1. RbNa2P in Fm-3m: DFT-PBEsol (remark: doubtful: two programs disagree under PBEsol; without LO-TO splitting) highest zone-center phonon frequency 157 cm-1
2. tetragonal NaHgSb in P4/nmm: DFT-PBEsol density of states within about 0.2 eV of the Fermi level 0.263 states/eV per atom
3. hexagonal RuZn2Ga in P63/mmc: DFT-r2SCAN density 8.258 g/cm³, mean distance to the nearest neighbour 2.505 Å, lattice constant a 4.199 Å, lattice constant c 7.941 Å, mean distance from the Ru site to its 11 nearest neighbours 2.654 Å
4. GaGeSb in R-3m: DFT-PBEsol (remark: without LO-TO splitting) highest zone-center phonon frequency 248 cm-1
5. tetragonal ZrTiCu2Si4 in P4mm: PET-OMAD-S (machine-learned potential) formation energy -0.57 eV/atom
6. L12 Pd3Sn in Pm-3m: AM05 volume 15.6 Å³/atom; vs experiment: volume = 15.61 Å³/atom (diffraction)
7. cubic YAlF6 in Fm-3m: DFT-r2SCAN (remark: without LO-TO splitting) highest zone-center phonon frequency 660 cm-1
8. Mg3ZnO4 in Imm2, at 4 GPa: DFT-r2SCAN volume 10.8 Å³/atom
9. cubic CaMgGe in F-43m: DFT-PBEsol formation energy -0.51 eV/atom
10. orthorhombic VNiIrPt in Pmmm: WC net magnetic moment 0.08 μB/atom
11. orthorhombic NiAu2CuSn2 in Immm, at 4 GPa: rev-vdW-DF2 density of states within about 0.2 eV of the Fermi level 0.414 states/eV per atom
12. trigonal Mg2PbS3 in P-3m1, +2% biaxial strain in the (0001) plane: DFT-PBEsol volume 20.6 Å³/atom
13. tetragonal MgCd4Se5 in I-4m2: PET-OMAD-S (machine-learned potential) (remark: without LO-TO splitting) highest zone-center phonon frequency 291 cm-1
14. monoclinic Li2InAlSe2S2 in C2: DFT-PBEsol lowest optical phonon at the zone centre (negative if imaginary) 75.07 cm⁻¹
15. K2GaInO4 in P2/m: DFT (LDA) mean electronic relative permittivity 3.867, long-wavelength refractive index (mean over directions) 1.966
16. orthorhombic TiTaAgAl in Pmmm: HISS volume 16.6 Å³/atom
17. rhombohedral InGa2BP4 in R3m: GFN1-xTB (tight binding) (remark: without LO-TO splitting) highest zone-center phonon frequency 649 cm-1
18. tetragonal ZrNi2Si2 in I4/mmm, -2.25% biaxial strain in the (110) plane: DFT-r2SCAN (remark: without LO-TO splitting) highest zone-center phonon frequency 520 cm-1
19. tetragonal Cu2PS4 in I-42m: DFT-PBEsol volume 18.6 Å³/atom
20. monoclinic AgCuGa2Te3S in Cm: DFT-PBEsol bulk modulus 57 GPa
21. triclinic YSc5WO12 in P1, +1% biaxial strain in the (001) plane: DFT-PBEsol (remark: without LO-TO splitting) highest zone-center phonon frequency 810 cm-1
22. monoclinic Mg3HgS3Se in Cm: DFT-PBEsol mean electron effective mass 0.18 m_e
23. orthorhombic CoSi in Pnma: DFT-HSE06 lowest optical phonon at the zone centre (negative if imaginary) 122.3 cm⁻¹
24. MnGa2Se4 in I-4: DFT-r2SCAN largest spin moment on one atom 4.436 μB; vs experiment: ordered moment = 4.8 μB (for Mn, neutron powder diffraction at 4.2 and 3 K)
25. monoclinic Ga2Se2S in Cm, -1.5% biaxial strain in the (100) plane: rVV10 calculated band gap 0.61 eV
26. zinc blende SnGe, -1.5% biaxial strain in the (110) plane: DFT (LDA) volume 27.1 Å³/atom
27. tetragonal RuRh4Al5 in P4/mmm: DFT-PBEsol lowest optical phonon at the zone centre (negative if imaginary) 80.92 cm⁻¹, resistivity from phonons at 300 K (in the basal plane) 5.530 μΩ cm, resistivity from phonons at 300 K (along c) 5.161 μΩ cm, electron-phonon coupling constant λ 0.104, electrons' mean free path at 300 K 44.94 nm
28. vacancy-ordered double perovskite Cs2RuBr6: DFT-r2SCAN (remark: doubtful: the run may have ended in a false, metastable or unconverged electronic or spin state; without LO-TO splitting) highest zone-center phonon frequency 219 cm-1
29. cubic Au2In in Fd-3m: HISS (remark: doubtful) density of states within about 0.2 eV of the Fermi level 0.311 states/eV per atom
30. cubic BaPbMo2O6 in Fm-3m: PET-OMat-S (machine-learned potential) elastic Debye temperature 353.9 K
31. hexagonal Ag2NiSi in P63/mmc: MACE-MPA-0 (machine-learned potential) (remark: without LO-TO splitting) highest zone-center phonon frequency 286 cm-1
32. trigonal TiW3S6Te2 in P3m1: DFT (LDA) (remark: doubtful: it includes the strain energy of another functional's geometry) formation energy -0.82 eV/atom